DFT results

1. N (nitrogen) (No. 20), P = 1 GPa: DFT-LDA cell volume per atom 15 Å³ per atom
2. ordered In<sub>0.25</sub>Al<sub>0.75</sub>P<sub>0.25</sub>Sb<sub>0.75</sub> (No. 160): PET-OMAD-S (machine-learned potential) cell volume per atom 28 Å³ per atom
3. HgTe (mercury telluride) (No. 216), -3% biaxial strain parallel to (110): r2SCAN meta-GGA cell volume per atom 34 Å³ per atom; vs measured: unstrained HgTe (F-43m): volume = 34.01 Å³/atom (diffraction)
4. C16H8F4I2N2O2 (P-1): PET-OMat-S+D3(BJ) (machine-learned potential) (remark: doubtful: it relaxed to a cell whose proportions differ from the given one's by over 8%) cell volume per atom 13 Å³ per atom; vs measured: volume = 12.67 Å³/atom (90 K, diffraction)